Simulation summary

HSE gives La5Al3Ti3O18 (lanthanum aluminum titanium oxide) (#2) a calculated lowest direct bandgap of 4.42 eV, a mass per unit volume of 5.96 g/cm³ and an energy relative to the most stable decomposition products of 26 meV atom⁻¹.
HSE predicts that La3AsTe3 (#161) has a calculated lowest direct bandgap of 1.29 eV.
HSE gives Cs2K7Sb3 (P-3m1) a calculated lowest direct bandgap of 1.65 eV and a calculated Eg (with SOC) of 1.48 eV.
HSE predicts that GeSi2O6 (#62) has a calculated lowest direct bandgap of 6.03 eV.
r2SCANh gives RePTe (#31) a calculated lowest direct bandgap of 0.42 eV and a mass per unit volume of 10.29 g/cm³.
HSE predicts that OsIr3Sb3Te2S3 (#4) has a calculated lowest direct bandgap of 1.46 eV and a calculated Eg (with SOC) of 1.25 eV.
LDA gives rock-salt GaN (#225) a calculated lowest direct bandgap of 3.22 eV and a calculated Eg (with SOC) of 0.59 eV. Measurements on GaN (wurtzite, P63mc) find a band gap of 3.5 eV (300 K) and a band gap of 3.39 eV (298 K).
r²SCAN gives Al2Zn4SbAsSe4 (#5) a calculated lowest direct bandgap of 1.41 eV.
r2SCAN+U gives Mn2Si3O25P6 (#148) a calculated lowest direct bandgap of 2.57 eV.
HSE gives Ta2O5 (C2/c) a calculated lowest direct bandgap of 4.45 eV, a mass per unit volume of 7.62 g/cm³ and an energy relative to the most stable decomposition products of -124 meV atom⁻¹. In experiments on Ta2O5 (Amm2), the band gap is 4.0 eV (powder, diffuse reflectance). In experiments on Ta2O5 (phase not stated), the density is 8.2 g/cm³ (given as specific gravity).
HSE06+D3 predicts that Cd5(SH)2S3BrCl (Cmc21) has a calculated lowest direct bandgap of 2.88 eV, a calculated Eg (with SOC) of 2.87 eV, a mass per unit volume of 4.21 g/cm³ and an energy relative to the most stable decomposition products of 22 meV atom⁻¹.
HSE06+D3 gives SnCdLiNaS4 (#10) a calculated lowest direct bandgap of 1.48 eV, a calculated Eg (with SOC) of 1.33 eV, a mass per unit volume of 4.31 g/cm³ and an energy relative to the most stable decomposition products of 31 meV atom⁻¹.
HSE predicts that CsCaSb (cesium calcium antimonide) (#129) has a calculated lowest direct bandgap of 2.52 eV and a calculated Eg (with SOC) of 2.25 eV.
HSEsol gives Tl2Sn2O7 (Fd-3m) a calculated lowest direct bandgap of 0.75 eV, a mass per unit volume of 9.25 g/cm³ and an energy relative to the most stable decomposition products of 57 meV atom⁻¹.
HSE gives SrZrO3 (strontium zirconium oxide) (#148) a calculated lowest direct bandgap of 6.39 eV.
HSE predicts that Mg2ZnO3 (C2/c) has a calculated lowest direct bandgap of 4.92 eV.